Simulation summary

Compound  Symmetry  System  Functional  Mean atomic volume [Å^3/atom]  experiment
Hf₂ZrC₃  Cmcm, no. 63  -  DFT (PBE)  12.7  -
GeHf₂O₆  C2, no. 5  -  DFT (PBE)  21.1  -
Zn₂SSe  Cm, no. 8  -1% biaxial strain in the (100) plane  MACE-MPA-0 (machine-learned potential)  21.6  -
rock-salt InN  Fm-3m  -  DFT (PBEsol)  12.5  InN (P63mc): volume = 15.39 Å³/atom (diffraction)
TaWAs₂  Pmm2, no. 25  -1% uniaxial strain along [001]  PET-OMAD-S (machine-learned potential)  16.4  -
TaNiSi₂  I4/mmm, no. 139  -  DFT (PBEsol)  13.3  -
R8 Ge  R3̄, no. 148  -1.5% biaxial strain in the (11-20) plane  PET-OMat-S (machine-learned potential)  21.2  unstrained Ge (Fd-3m): volume = 22.63 Å³/atom (diffraction)
Na₉Pb₄  Cmcm, no. 63  -  DFT (PBEsol)  29.1  -
Cd₂ZnSTe₂  Imm2, no. 44  +2% biaxial strain in the (001) plane  PET-OMat-S+D3(BJ) (machine-learned potential)  29.4  -
simple cubic Si  -  at 10 GPa  DFT (PBE)  15.0  Si (Fd-3m) at ambient pressure: volume = 20.02 Å³/atom (300 K, diffraction)
ZrSiO₄  Cmmm, no. 65  -  DFT (PBE)  10.6  ZrSiO4 (I41/amd): volume = 10.91 Å³/atom (diffraction)
Fe5Co4Ni  P4/mmm  -0.5% biaxial strain in the (001) plane  DFT (PBEsol)  10.9  -
LaSn2  Cmmm  -  MACE-MPA-0 (machine-learned potential)  29.0  -
MoNb₂CN₂  P3m1, no. 156  -  r2SCAN meta-GGA  10.8  -
Y₂HgZrO₆  P2₁/c, no. 14  -  DFT (PBE)  15.2  -
B2 NiZr  -  -  LAK  17.1  NiZr (Cmcm): volume = 16.65 Å³/atom (diffraction)
GeSi₂  I4̄m2, no. 119  -2% uniaxial strain along [001]  DFT (PBEsol)  20.8  -
Ga₆Al₂TeSe₇  P3m1, no. 156  +0.5% biaxial strain in the (10-10) plane  r2SCAN+D3(BJ)  25.5  -
MgY₂Te₄  P6̄m2, no. 187  -1% biaxial strain in the (0001) plane  DFT (PBE)  40.2  -
Si2GeSn  P-4m2  -1% biaxial strain in the (110) plane  GFN1-xTB (tight binding)  24.7  -
Cs2MnSe2O6  R-3m  -  PBE+U  19.0  -
K₃B₂Nb₃O₁₂  P31m, no. 157  +2.4% biaxial strain in the (0001) plane  DFT (PBEsol)  13.6  unstrained K3B2Nb3O12 (P31m): volume = 13.16 Å³/atom (diffraction)
HgZnSSe  R3m, no. 160  -  DFT (PBEsol)  23.9  -
MoRuN2  P3m1  at 10 GPa  PET-OMAD-S (machine-learned potential)  9.5  -
Zn₄HfSiO₈  I4̄, no. 82  -  r2SCAN meta-GGA  12.4  -
GaAlAsSb  R3m, no. 160  +1% uniaxial strain along [0001]  PET-OMAD-S (machine-learned potential)  25.8  -
w-BN  P6₃mc, no. 186  at 4 GPa  DFT (PBE)  5.9  BN (F-43m) at ambient pressure: volume = 5.91 Å³/atom (diffraction)
In₃GaTe₂Se₂  P3m1, no. 156  -  PBE+D3(BJ)  30.9  -
K₂TaNbO₆  Fm3̄m, no. 225  at 7.5 GPa  r2SCAN meta-GGA  12.5  -
CSi₁₁  R3, no. 146  -  r2SCAN meta-GGA  18.1  -
GaAlO₃  R3c, no. 161  -  DFT (PBEsol)  9.1  -
antiperovskite ZnCNi₃  -  -  DFT (PBEsol)  10.3  -